Calculated properties

Formula & Symmetry & System & measured & Method & Remark & Result \\
\hline
orthorhombic SnVGe$_{2}$ & Pmc2$_{1}$ & - & - & PBEsol & - & lowest optical phonon at the zone centre (negative if imaginary) -93.43 cm⁻¹ \\
cubic Zr$_{2}$MoPt & Fm-3m & - & - & HSE06 & - & volume 18.1 Å³/atom \\
rhombohedral Li$_{4}$CdN$_{2}$ & R-3m & - & - & PBEsol & - & volume 10.9 Å³/atom \\
trigonal Tl$_{2}$ZrF$_{6}$ & P-3m1 & at 2.5 GPa & - & GLLB-SC & - & theoretical band gap 7.68 eV \\
monoclinic Sc$_{4}$TiVNi$_{6}$ & C2/m & at 15 GPa & - & PBEsol & - & volume 13.1 Å³/atom \\
rhombohedral ZnSnSe$_{3}$ & R-3 & - & - & PBEsol & - & volume 24.5 Å³/atom \\
monoclinic IrSnTe & P2$_{1}$/c & -3% biaxial strain in the (001) plane & - & r2SCAN & - & longest distance from Te to its first shell of neighbours 2.874 Å; strain normal to the (001) plane 1.958 % \\
orthorhombic MgCd$_{2}$Se$_{3}$ & Cmc2$_{1}$ & - & - & SCAN+rVV10 & doubtful: it includes the strain energy of another functional's geometry & energy of mixing from CdSe and MgSe in the P63mc structure 0.858 meV/atom \\
CuGaI4 & I-4 & - & volume = 35.91 Å³/atom (diffraction) & PET-OMat-S+D3(BJ) (machine-learned potential) & - & volume 34.6 Å³/atom \\
Ir3Li & P4/mmm & - & - & MN12-SX & doubtful & density of states within about 0.2 eV of the Fermi level 0.519 states/eV per atom \\
Sr5EuMg2Ag4 & I4/mmm & - & - & HSE06 & - & theoretical band gap 0.00 eV \\
trigonal BaIn$_{2}$H$_{2}$ & P-3m1 & - & - & PBEsol+D3(BJ) & - & formation energy -0.45 eV/atom \\